Computed values

Within HSE06, PtTa in #51 is found to have a volume of 16.1 Å³/atom. Within LDA, 3R-NbSe2 in R3m is found to have a volume of 20.7 Å³/atom. As measured, it has a volume of 21.62 Å³/atom (diffraction). Within LAK, PdPt5 in #123 is found to have a volume of 16.1 Å³/atom. NbKSe2 in #194 was studied in PET-OMat-S+D3(BJ) (machine-learned potential), where its volume equals 22.4 Å³/atom. When it is measured, the volume is 22.34 Å³/atom (diffraction). Within optB86b-vdW, MgNb2Sc in #123 is found to have a volume of 19.1 Å³/atom. CsRbHCl in R3m (-0.8% biaxial strain in the (0001) plane) was studied in LDA, where its volume equals 30.9 Å³/atom. Within mBEEF, delafossite silver indium oxide in #166 is found to have a volume of 15.0 Å³/atom. Measurements on it find a volume of 14.63 Å³/atom (diffraction). Within SevenNet-l3i5 (machine-learned potential), Au3Zr2Mg in #123 is found to have a volume of 19.5 Å³/atom.